* Ga8P3As2Sb3 (Pm), -1.2% biaxial strain in the (100) plane: GGA-PBE average volume per atom 24.4 Å^3/atom
* CdI2-type SnSe2, +2.4% biaxial strain in the (0001) plane: r2SCAN+rVV10 average volume per atom 27.0 Å^3/atom; vs measured: unstrained SnSe2 (P-3m1): volume = 25.74 Å³/atom (diffraction)
* NbWS2Se2 (P-6m2), +1% biaxial strain in the (0001) plane: GFN1-xTB (tight binding) average volume per atom 17.6 Å^3/atom
* Mo4SSe7 (P3m1), +1% biaxial strain in the (0001) plane: PBE+D3(BJ) average volume per atom 19.7 Å^3/atom
* FePt2Ni (Cmmm), +2% biaxial strain in the (001) plane: CHGNet 0.3.0 (machine-learned potential) average volume per atom 13.7 Å^3/atom
* HfZr3O8 (C222): GGA-PBEsol average volume per atom 14.1 Å^3/atom
* Ge9C (R3m): DFT-LDA average volume per atom 20.1 Å^3/atom
* ZrWN2 (P-6): LAK average volume per atom 12.1 Å^3/atom
* MgAg2SiS4 (Pmn2_1): r2SCAN+D4 average volume per atom 21.3 Å^3/atom
* Ga2AlAs3 (I-4m2): GGA-PBEsol average volume per atom 22.8 Å^3/atom
* W3S5Se (Cm): GFN1-xTB (tight binding) average volume per atom 17.2 Å^3/atom
* TiMoSe4 (P-6m2): PBE+D3(BJ) average volume per atom 20.3 Å^3/atom